Computed values

Task: estimate the r2SCAN+D3(BJ) result for monoclinic AsOF (space group Cc, #9).
Answer: computed electronic band gap 4.7 eV

Q: What does DD-RSH-CAM give for Li2TaBiO6 (space group R3)?
A: The computed electronic band gap is 3.8 eV.

Task: estimate the DFT-HSE06 result for MnGeBr4 (space group C2/m) (on the lattice of MnGeCl4).
Answer: computed electronic band gap 3.1 eV

Q: What does DD-r2SCANH give for Mg2C (space group Fm-3m) (-2.25% biaxial strain in the (001) plane)?
A: The computed electronic band gap is 1.6 eV.

Task: estimate the PBEsol+D3 result for orthorhombic GaIn5As3Sb3 (space group Pmm2, #25).
Answer: computed electronic band gap 0.0 eV

Q: What does DFT-HSE06 give for rhombohedral LaB2C (space group R-3m, #166)?
A: The computed electronic band gap is 0.0 eV.

Task: estimate the M06-SX result for trigonal LaLi3As2 (space group P-3m1, #164).
Answer: computed electronic band gap 0.9 eV

Task: estimate the DFT-HSE06 result for rhombohedral ZnCuPdSr (space group R3m, #160).
Answer: computed electronic band gap 0.0 eV

Task: estimate the DFT-HSE06 result for Ge2CdO2I2 (space group C2/m).
Answer: computed electronic band gap 2.7 eV

Q: What does DFT (LDA) give for cubic cesium lead chloride (uniaxially strained by +1% along [110])?
A: The computed electronic band gap is 1.9 eV.

Task: estimate the DFT (LDA) result for ZrCo5 (space group F-43m) (-1.2% uniaxial strain along [111]).
Answer: computed electronic band gap 0.0 eV

Q: What does PBE0@PBE give for cubic tricalcium tungstate (Ca3WO6) (space group Fm-3m, #225) (at a pressure of 3 GPa)?
A: The computed electronic band gap is 5.3 eV.
Experimentally, Ca3WO6 (P21/c) at ambient pressure has a band gap of 3.6 eV (powder, diffuse reflectance).

Q: What does DFT-PBEsol give for Pb3HgS3Se (space group R3m) (remark: doubtful: the k-points may have missed a band edge, or a crossing of bands)?
A: The computed electronic band gap is 0.5 eV.

Task: estimate the DFT-HSE06 result for rhombohedral mercuric oxide (HgO) (space group R3m, #160).
Answer: computed electronic band gap 0.0 eV
Experimentally, HgO (Pnma) has a band gap of 1.9 eV (powder).

Q: What does HSE06+D3(BJ) give for trigonal TiSTe (space group P3m1, #156) (biaxial ε_∥ = +1.2%, (0001) plane)?
A: The computed electronic band gap is 0.0 eV.

Q: What does DFT-HSE06 give for orthorhombic In2AlSb3 (space group Imm2, #44)?
A: The computed electronic band gap is 0.0 eV.

Q: What does rev-vdW-DF2 give for β-lead(II) oxide (space group Pbcm, #57) (uniaxially strained by +1.6% along [001])?
A: The computed electronic band gap is 2.0 eV.
When unstrained PbO (orthorhombic, Pbcm) is measured, the band gap is 2.7 eV (indirect).

Q: What does SOGGA give for monoclinic InK4BrCl4 (space group Cm, #8) (biaxial ε_∥ = -2.4%, (001) plane)?
A: The computed electronic band gap is 3.1 eV.

Task: estimate the evGW0@r2SCAN result for monoclinic HgSb2SeSCl2 (space group Cm, #8) (biaxial ε_∥ = -1%, (100) plane).
Answer: computed electronic band gap 2.2 eV

Task: estimate the DFT-PBEsol result for Ba3In2Bi4 (space group C2/m) (+1% uniaxial strain along [001]).
Answer: computed electronic band gap 0.0 eV

Q: What does DFT-HSE06 give for orthorhombic Ga2RuHf (space group Cmcm, #63) (with the lattice vectors of HfCoGa2)?
A: The computed electronic band gap is 0.0 eV.

Q: What does TASK give for IrAuS4 (space group P2/m) (+0.75% biaxial strain in the (001) plane)?
A: The computed electronic band gap is 0.8 eV.

Q: What does BEEF-vdW give for MnFe9CoPt (space group P4mm)?
A: The computed electronic band gap is 0.0 eV.

Task: estimate the sX-LDA result for tetragonal sodium monouranate (Na2UO4) (space group I4/mmm, #139).
Answer: computed electronic band gap 3.7 eV